Computed values

| Compound | Space group | Case | experiment | Theory | V/N [Å³ per atom] |
|---|---|---|---|---|---|
| PbRe₂O₆ | P-31m, no. 162 | - | - | HSE12s | 14.0 |
| ScMgAl | Imma | - | - | HISS | 20.3 |
| K2NaI2Br | Immm | - | - | PET-OMat-S (machine-learned potential) | 40.2 |
| c-BN | - | uniaxial strain ε = -2.4% along [001] | unstrained BN (F-43m): volume = 5.91 Å³/atom (diffraction) | non-SCC DFTB (tight binding) | 6.2 |
| Li3RhO4 | Cmmm | -1% biaxial strain in the (010) plane | - | PET-OMat-S (machine-learned potential) | 8.9 |
| YCu₄Ag | F-43m, no. 216 | - | - | WC | 14.6 |
| Be₂Zn₃SSe₄ | R3m, no. 160 | under an applied pressure of 6 GPa | - | r²SCAN | 18.5 |
| Cu₂CdVS₂Se₂ | Fmm2, no. 42 | - | - | SevenNet-0 (machine-learned potential) | 21.6 |